DFT results

According to r²SCAN, zinc-blende indium nitride (-3% biaxial strain in the (001) plane) has a volume of 15.2 Å³ per atom. When unstrained InN (P63mc) is measured, the volume is 15.39 Å³/atom (diffraction).
According to GFN1-xTB (tight binding), ordered W$_{0.875}$Mo$_{0.125}$ [C2/m, no. 12] (+1.5% biaxial strain in the (001) plane, other dimensions held) has an energy relative to the unstrained cell of 13.44 meV/atom and a mean in-plane stress, positive in tension of 7.802 GPa.
At the PET-OMat-S (machine-learned potential) level, CaTiB$_4$C$_4$ [P4/m, no. 83] (-3% biaxial strain in the (001) plane) shows a volume of 8.9 Å³ per atom.
According to vdW-DF-cx, ZnSnO$_2$ [P4/nmm, no. 129] has a formation energy of -1.29 eV per atom.
According to PBE, Fe2N3 [P-3m1] has a density of states within about 0.2 eV of the Fermi level of 0.406 states/eV per atom, a spin polarisation near the Fermi level of 37.95 % and a largest spin moment on one atom of 2.138 μB.
At the PBE level, GeSiO4 [P63] (-2% biaxial strain in the (0001) plane) shows a calculated band gap of 4.24 eV.
According to r²SCAN, Li$_4$RuMnO$_6$ [C2, no. 5] has a net magnetic moment of 0.08 μB per atom.
At the PET-OMAD-S+D3(BJ) (machine-learned potential) level, BaPbTi2O6 [Amm2] (+0.75% biaxial strain in the (001) plane) shows an energy relative to the unstrained cell of 1.463 meV/atom and a mean in-plane stress, positive in tension of 2.525 GPa.
At the PET-OMat-S (machine-learned potential) level, Ni$_3$Pb$_2$ [R$\bar{3}$m, no. 166] shows a bulk modulus of 94 GPa.
At the PBEsol level, YZn [R$\bar{3}$m, no. 166] shows a longitudinal speed of sound in a polycrystal of 4.032 km/s, a transverse speed of sound in a polycrystal of 2.123 km/s and an elastic Debye temperature of 244.6 K. As measured, YZn (Pm-3m) has a Debye temperature of 306.8 K (single crystal, from elastic constants, single-crystal elastic constants).
According to PBE, CuZr [Cm, no. 8] has a density of states within about 0.2 eV of the Fermi level of 1.039 states/eV per atom.
According to PET-OMat-S (machine-learned potential), Sc2GeSiO7 [Cm] (+1.6% biaxial strain in the (001) plane) has a volume of 12.5 Å³ per atom.
At the PBEsol level, rock-salt lead selenide [Fm$\bar{3}$m, no. 225] shows a melting point of 1277 K. In experiments on it, the melting point is 1354 K (congruent).
At the SCAN level, rock-salt InAs [Fm-3m] shows a density of states within about 0.2 eV of the Fermi level of 0.538 states/eV per atom and a mean Fermi velocity of 8.540 10⁵ m/s.
At the MACE-MPA-0 (machine-learned potential) level, TiCoPtCu [Pmmm, no. 47] shows a formation energy of -0.47 eV per atom.
At the SevenNet-l3i5 (machine-learned potential) level, BaAg2SnS4 [I222] (+1% biaxial strain in the (001) plane, other dimensions held) shows an energy relative to the unstrained cell of 1.228 meV/atom and a mean in-plane stress, positive in tension of 0.735 GPa.